At the RPBE level, ZnO (F-43m) (+1.5% biaxial strain in the (001) plane) shows a volume of 12.9 Å³/atom. Experimentally, unstrained ZnO (P63mc) has a volume of 11.90 Å³/atom (293 K, diffraction).

At the DFT (PBEsol) level, Au (Fm-3m) (at 3 GPa) shows a density of states within about 0.2 eV of the Fermi level of 0.281 states/eV per atom, a mean Fermi velocity of 13.43 10⁵ m/s, a shear modulus (Hill average) of 26.80 GPa, a Young's modulus (Hill average) of 76.82 GPa, an elastic constant C11 of 211.5 GPa and an elastic constant C12 of 182.4 GPa. Experimentally, Au (Fm-3m) at ambient pressure has a shear modulus of 27 GPa (approximate value), a Young's modulus of 77 GPa (298 K, commercially pure) and a C11 of 186 GPa (single crystal, 298 K, adiabatic). Experimentally, Au (fcc, Fm-3m) at ambient pressure has a C12 of 163.1 GPa (300 K).

At the DFT (PBEsol) level, AlCuAg (F-43m, No. 216) shows an elastic constant C44 of 7.50 GPa, a Poisson's ratio (Hill average) of 0.457 and a longitudinal speed of sound in a polycrystal of 4.106 km/s.

According to r2SCAN meta-GGA, YGa2 (P6/mmm) (-2.25% biaxial strain in the (11-20) plane) has a theoretical band gap of 0.00 eV. As measured, unstrained YGa2 (C32, P6/mmm) has a band gap of 0 eV (a metal, no gap).

At the DFT (PBEsol) level, TaSi3C4 (P3m1, No. 156) (remark: without LO-TO splitting) shows a top optical phonon of 836 cm-1.

According to r2SCAN meta-GGA, MgCNi3 (Pm-3m) has a density of states within about 0.2 eV of the Fermi level of 0.840 states/eV per atom, a Drude plasma energy (mean over directions) of 3.473 eV and a resistivity times mean free path, ρλ (mean over directions) of 11.01 10⁻¹⁶ Ω m². Experiment gives it a plasma energy of 2.11 eV (polycrystal, 300 K, Drude-Lorentz fit to infrared conductivity).

According to DFT (PBEsol), trigonal trimagnesium diarsenide has an elastic constant C33 of 94.20 GPa, an elastic constant C44 of 27.04 GPa, a Poisson's ratio (Hill average) of 0.302, a longitudinal speed of sound in a polycrystal of 5.094 km/s, a transverse speed of sound in a polycrystal of 2.713 km/s and an elastic Debye temperature of 327.0 K.

According to SevenNet-0 (machine-learned potential), CuTi (Pmma, No. 51) (remark: doubtful: it relaxed to a cell whose proportions differ from the given one's by over 8%) has a volume of 14.5 Å³/atom. Experimentally, CuTi (P4/mmm) has a volume of 14.08 Å³/atom (diffraction).

According to DFT-LDA, ordered NaI0.75Br0.25 (Pm-3m, No. 221) has a theoretical band gap of 3.68 eV.

According to PBEsol+D3, zinc-blende AlP (F-43m) (at 2 GPa) has a volume of 19.8 Å³/atom.

According to HSE06@PBE, cubic Ca3PCl3 (+3% (001) biaxial strain) has a theoretical band gap of 2.94 eV.

At the DFT-LDA level, trinickel silicide (Ni3Si) (Pm-3m, No. 221) shows a theoretical band gap of 0.00 eV. In experiments on it, the band gap is 0 eV (metallic, no gap).